crystal  space group  system  observed  method  remark  result
BO2N  Pmm2  -  -  PBE+D3(BJ)  -  volume 8.8 Å³/atom
Sn2SbCl (11-20) surface  R-3m  4.5 Å film  -  DFT (PBE)  -  surface energy 0.22 J/m2
InAl2GaAsPSb2  Cm  -  -  DFT (PBEsol)  -  mean electron effective mass 0.08 m_e
NaCl-type LaTe (001) surface  -  13.0 Å film  -  DFT (PBE)  -  work function 2.94 eV
GeSiO4  Cmmm  (010) surface, 12.4 Å film  -  DFT (PBEsol)  -  ionization energy 7.85 eV
CaZn3O4 (010) surface  Amm2  3.9 Å film  -  DFT (PBEsol)  doubtful: the cells may differ in a second way, such as a distortion that only some of them made, so their differences needn't come from the stated change  surface energy 2.56 J/m2
Sr2SeS (110) surface  P4/mmm  15.5 Å film  -  DFT-LDA  -  ionization energy 4.36 eV
SnGeO4  P-421m  -  -  rigid-ion Morse (force field)  -  volume 10.6 Å³/atom
trigonal Te (0001) surface  P3121  13.9 Å film  Te (P3121): work function = 4.7 eV (contact potential)  DFT (PBE)  -  work function 4.72 eV
Al  Fm-3m  (111) surface, 11.7 Å film  Al (Fm-3m): mean surface energy = 0.98 J/m² (crystal-vapor)  r2SCAN meta-GGA  -  surface energy 0.94 J/m2
GaAl4Sb5  R3m  -  Al0.8Ga0.2Sb (alloy, F-43m): band gap = 1.49 eV (300 K, cast ingot, p-type 8.6e17 to 2.8e18 cm-3, optical)  r2SCAN meta-GGA  -  calculated smallest direct gap 0.999 eV
AuTeI  P21/c  -  a = 7.313, b = 7.624, c = 7.255 Å (crystal structure determination, on the paper's own axes)  r2SCAN meta-GGA  -  lattice constant a 7.662 Å; lattice constant b 7.834 Å; lattice constant c 7.294 Å; density 7.120 g/cm³; mean distance to the nearest neighbour 2.668 Å; β of the conventional cell 105.8 °
half-Heusler MnNiAs (110) surface  -  4.0 Å film  -  DFT (PBE)  -  surface energy 1.25 J/m2
CdHgTeSe  R3m  -  -  DFT (PBE)  -  volume 33.8 Å³/atom
Si2N2O  Cmc21  -  formation enthalpy = -925 kJ/mol (sinoite, 298.15 K)  DFT-LDA  doubtful: it includes the strain energy of another functional's geometry  formation energy -2.03 eV/atom
alpha-Ti (0001) surface  P63/mmc  9.2 Å film  Ti (P63/mmc): mean surface energy = 1.7 J/m²  DFT (PBE)  doubtful: it includes the strain energy of another functional's geometry  surface energy 2.00 J/m2
ZrTiP2Cl2  -  Bi dopant on a Ti site (Bi_Ti) in a sheet, 1 in 6  -  r²SCAN+D3(BJ)  -  net spin moment of the cell 1 μB; largest spin moment on one atom 0.090 μB
rutile-type RuO2  -  -  -  DFT (PBEsol)  -  density of states within about 0.2 eV of the Fermi level 0.584 states/eV per atom
Ga2AlP2As  Imm2  -  -  DFT (PBEsol)  -  lowest optical phonon at the zone centre (negative if imaginary) 83.45 cm⁻¹
Mo (110) surface  -  15.4 Å film  Mo (Im-3m): mean surface energy = 1.96 J/m² (at melting point)  spline MEAM (force field)  -  surface energy 2.62 J/m2
Pt2CoNiCu4Al8  Fmm2  -  -  MACE-MPA-0 (machine-learned potential)  -  volume 13.2 Å³/atom
Sb2O5  C2/c  Ti dopant on a Sb site (Ti_Sb), 1 in 8  -  PET-OMat-S (machine-learned potential)  -  substitution energy -3.80 eV
GeSb2Te4  R3m  neutral Ge antisite on the Sb site (Ge_Sb) (site 1 of 2), 28-atom cell, from the pure elements  -  DFT-LDA  doubtful: it includes the strain energy of another functional's geometry  formation energy 0.09 eV
Ta2O5  Pmmn  (010) surface, 19.7 Å film  -  DFT (PBE)  -  mean distance to the nearest neighbour 1.915 Å; distance between the film's outermost nuclei 17.61 Å; shortest distance between two atoms 1.866 Å
AlBN2  -  ultrathin sheet  -  r2SCAN meta-GGA  doubtful: the cell and its end members may not have kept one structure  energy of mixing from BN and AlN as such sheets 298.9 meV/atom
Ga2CO  P3m1  -  -  DFT (PBE)  -  lowest optical phonon at the zone centre (negative if imaginary) 113.4 cm⁻¹
cubic BaF2 (111) surface  -  7.2 Å film  surface energy = 0.28 J/m² ((111) face, extrapolated to 0 K, cleavage or contact angle)  DFT (PBEsol)  doubtful: it includes the strain energy of another functional's geometry  surface energy 0.32 J/m2
BaCu2As2  I4/mmm  Ag dopant on a Cu site (Ag_Cu), 1 in 10  -  PET-OMat-S (machine-learned potential)  -  substitution energy 0.26 eV
InP  -  -  shear modulus = 33 GPa, Young's modulus = 89 GPa, C11 = 102.2 GPa (zinc-blende, single crystal, 298 K, average of three measurements, ultrasound velocity), C12 = 57.6 GPa (single crystal, 298 K), C44 = 45.6 GPa, Poisson's ratio = 0.292 (isotropic average of measured elastic constants)  DFT (PBE)  -  shear modulus (Hill average) 31.93 GPa; Young's modulus (Hill average) 81.56 GPa; elastic constant C11 88.98 GPa; elastic constant C12 47.03 GPa; elastic constant C44 42.32 GPa; Poisson's ratio (Hill average) 0.277
cubic Na3SbS4  -  -  -  r2SCAN meta-GGA  -  calculated band gap 2.43 eV
ScBi2AlO6  R-3  Sn dopant on a Bi site (Sn_Bi), 1 in 8  -  mBJ  -  net spin moment of the cell 1 μB; largest spin moment on one atom 0.416 μB
InS  R3m  neutral In vacancy (site 2 of 2), 28-atom cell  undoped InS (orthorhombic, Pnnm): band gap = 2.07 eV (4.2 K)  PBE+D3(BJ)  -  calculated widest gap near the Fermi level 1.091 eV; calculated gap between filled and empty levels 0.000 eV